Within PBEsol, ZrP2 in P6/mmm is found to have a V/N of 16 Å³ per atom. Experimentally, ZrP2 (Pnma) has a volume of 16.69 Å³/atom (diffraction).